PBEsol predicts that the (0 0 1) facet of CoPt in C2/m, #12 (8.8 Å film) has a net magnetic moment μ of 1.17 μ_B/atom. PBE+D3(BJ) gives a sheet of CdI2-type MgI2 in P-3m1 (4 layers) an electron affinity of 2.74 eV. HSE06@PBE predicts that the (0001) facet of hexagonal La2O3 in P-3m1, #164 (12.1 Å film) has a calculated VBM–CBM gap of 5.59 eV. Experiment gives bulk La2O3 (P-3m1) a band gap of 5.4 eV (single crystal, optical absorption edge). PBEsol predicts that the (11-20) facet of FeRh2Ni in P-6m2, #187 (5.2 Å film) (remark: doubtful) has a WF of 4.67 eV. PBE0@PBE gives the (001) surface of rock-salt TlBr in Fm-3m (10.2 Å film) a calculated direct gap E_g,dir of 4.153 eV. In experiments on bulk TlBr (Pm-3m), the smallest direct gap is 3.05 eV (optical). PBE gives the (010) surface of PtPdTe4 in P21/c (9.9 Å film) a WF of 4.54 eV. PBE+D3(BJ) predicts that a 2D form of MoSeTe in Pm, #6 (2 layers) has an avg. NN distance r_NN of 2.617 angstrom, a vertical height h between the lowest and highest atoms of 10.41 angstrom and an avg. interlayer spacing of 6.505 angstrom. LDA gives a neutral Se vacancy (site 6 of 7) in NbW3SSe7 in P3m1 (36-atom cell) a density of states N(E) averaged over approximately E_F ± 0.4 eV of 0.237 states/eV per atom. PET-MAD-S 1.6 (machine-learned potential) predicts that BaSr3 in Fm-3m, #225 has an isotropic shear modulus μ (Hill approximation) of 4.31 GPa, a Young's modulus (Voigt–Reuss–Hill average) of 11.43 GPa, a ΔE_mix vs. Im-3m Sr and Im-3m Ba of -1.618 meV per atom and a Poisson's ratio (Voigt–Reuss–Hill average) of 0.327. PBE+D3(BJ) predicts that a neutral Se vacancy (2-fold site) in Sb2Se3 in Pnma (40-atom cell) has an avg. 1NN radial relaxation around the defect (+ outward, − inward) of -0.217 angstrom and a maximum atomic displacement in the host lattice of 0.224 angstrom. PBE predicts that the (0 1 0) facet of Sn2GeSeTe2 in P21/m, #11 (4.3 Å film) has a VBM depth below vacuum of 4.66 eV. PBE predicts that a neutral O vacancy (site 3 of 4) in TaNbP2O10 in P4mm (28-atom cell) (remark: doubtful) has a largest on-site spin moment of 0.333 μ_B.